Calculated properties

When Sn5GeSi3C [Cm] (-3% biaxial strain in the (001) plane) is calculated with SOGGA, the atomic volume is 23.5 Å3/atom.
We ran r2SCAN on GaAl3N2PAs [Cm, No. 8] and found that its atomic volume is 15.4 Å3/atom.
We ran LDA on SnPtSe4 (tin platinum selenide) [Imma, No. 74] and found that its atomic volume is 24.1 Å3/atom.
In the lab, unstrained GaCuO2 (R-3m) shows a volume of 11.32 Å³/atom (diffraction). We ran HSE06 on 3R-GaCuO2 (+0.5% isotropic strain within the (10-10) plane) and found that its atomic volume is 11.1 Å3/atom.
When TaNbRu3Co3 [P4mm] is calculated with LDA, the atomic volume is 12.8 Å3/atom.
We ran r2SCAN+rVV10 on SnPbSSe [R-3m, No. 166] and found that its atomic volume is 26.5 Å3/atom.
When the Ni-Pd-Pt compound Ni4PdPt3 [I4/mmm, No. 139] is calculated with PBEsol, the atomic volume is 12.8 Å3/atom.
We ran HSE12s on W2AlC (tungsten aluminum carbide) [P63/mmc, No. 194] (-1.5% isotropic strain within the (10-10) plane) and found that its atomic volume is 12.8 Å3/atom.
Experimentally, TeO3 (R-3c) at ambient pressure has a volume of 11.27 Å³/atom (diffraction). We ran PBEsol on beta-TeO3 (at p = 4 GPa) and found that its atomic volume is 11.2 Å3/atom.
We ran PBEsol on BaAuAs (barium gold arsenide) [P-6m2, No. 187] and found that its atomic volume is 26.6 Å3/atom.
When AlLiO2 (P41212) is measured, the volume is 10.43 Å³/atom (345 K, diffraction). When delta-AlLiO2 is calculated with PET-OMat-S (machine-learned potential), the atomic volume is 8.0 Å3/atom.
We ran r2SCAN on Sr4ZnIn [P4/mmm] and found that its atomic volume is 39.1 Å3/atom.
We ran PBEsol on SrMg2PtPb [I4mm] and found that its atomic volume is 24.8 Å3/atom.
We ran PET-OMAD-S (machine-learned potential) on Lu2ZrN3 [P-3m1] and found that its atomic volume is 12.3 Å3/atom.
Experimentally, Bi2S3 (Pnma) has a volume of 24.91 Å³/atom (diffraction). When Bi2S3 (bismuth sulfide) [P21/c, No. 14] is calculated with r2SCAN+D3(BJ), the atomic volume is 25.4 Å3/atom.
We ran MACE-MPA-0+D3(BJ) (machine-learned potential) on In2Ga5As7 (indium gallium arsenide) [R3m, No. 160] and found that its atomic volume is 24.5 Å3/atom.
We ran r2SCAN on HfSi5C4Ge2 [P3m1, No. 156] and found that its atomic volume is 14.1 Å3/atom.
When Sn3ZnO4 (tin zinc oxide) [Amm2, No. 38] (-3% isotropic strain within the (001) plane) is calculated with HSE06+D3, the atomic volume is 16.5 Å3/atom.
We ran optB88-vdW on GaAl2Sb3 (gallium aluminum antimonide) [Imm2, No. 44] and found that its atomic volume is 30.3 Å3/atom.
We ran optB88-vdW on BaAg2Si2 (barium silver silicide) [I4/mmm, No. 139] (+2% isotropic strain within the (110) plane) and found that its atomic volume is 22.5 Å3/atom.
Experimentally, GaCoFe2 (Fm-3m) has a volume of 11.99 Å³/atom (diffraction). We ran OFR2 on inverse Heusler GaCoFe2 and found that its atomic volume is 11.3 Å3/atom.
When Zn3PbSe2Te2 [Cm, No. 8] is calculated with HSE06, the atomic volume is 29.6 Å3/atom.
We ran optB86b-vdW on the Mg-Cu-Al compound Mg3Cu4Al [P4/mmm, No. 123] and found that its atomic volume is 14.7 Å3/atom.
We ran vdW-DF-cx on V2CP2 [C2/m, No. 12] and found that its atomic volume is 11.5 Å3/atom.